DFT results

[DFT-PBE] B2 ScRu (Pm-3m, #221): elastic modulus C44 = 43.98 GPa, Poisson's ratio (Hill) = 0.335, aggregate compressional wave velocity V_P = 5.436 km s⁻¹, transverse wave speed c_T in a polycrystalline solid = 2.709 km s⁻¹, θ_D^el = 354.8 K
[PET-MAD-S 1.6 (machine-learned potential)] β-Sn3N4 (P63/m): elastic modulus C44 = 30.93 GPa, Poisson's ratio (Hill) = 0.371, Vickers hardness (empirical model) = 4.937 GPa, aggregate compressional wave velocity V_P = 5.234 km s⁻¹, transverse wave speed c_T in a polycrystalline solid = 2.367 km s⁻¹, θ_D^el = 310.6 K; vs observed: Sn3N4 (Fd-3m): Vickers hardness = 11 GPa (load 1 N)
[PET-OMat-S (machine-learned potential)] Co3Cu3Sb2 (P4mm, #99): elastic modulus C44 = 50.01 GPa
[MACE-MPA-0 (machine-learned potential)] Sr2RuNbO6 (P4/mmm, #123): elastic modulus C44 = 55.47 GPa
[DFT-PBEsol] body-centered cubic tungsten: elastic modulus C44 = 152.1 GPa, Poisson's ratio (Hill) = 0.293, aggregate compressional wave velocity V_P = 5.255 km s⁻¹, transverse wave speed c_T in a polycrystalline solid = 2.844 km s⁻¹, θ_D^el = 377.3 K; vs observed: C44 = 151.4 GPa (bcc, single crystal, 298 K), Poisson's ratio = 0.27 (polycrystal, 298 K, typical value, isotropic), longitudinal speed of sound = 5410 m/s, or 5.41 km/s, transverse speed of sound = 2840 m/s (bcc), Debye temperature = 405 K (calorimetric, low-temperature limit)
[DFT (r2SCAN)] CdHgSeTe (P3m1, #156): elastic modulus C44 = 10.40 GPa, Poisson's ratio (Hill) = 0.369, aggregate compressional wave velocity V_P = 3.021 km s⁻¹, transverse wave speed c_T in a polycrystalline solid = 1.377 km s⁻¹, θ_D^el = 145.2 K
[MACE-MPA-0 (machine-learned potential)] ThHg2 (P6_3/mmc, #194) (remark: doubtful: it relaxed to a cell whose proportions differ from the given one's by over 8%): elastic modulus C44 = 36.22 GPa, Poisson's ratio (Hill) = 0.323, aggregate compressional wave velocity V_P = 2.924 km s⁻¹, transverse wave speed c_T in a polycrystalline solid = 1.496 km s⁻¹, θ_D^el = 169.1 K
[PET-OMat-S (machine-learned potential)] Ru4Co (R-3m): elastic modulus C44 = 130.9 GPa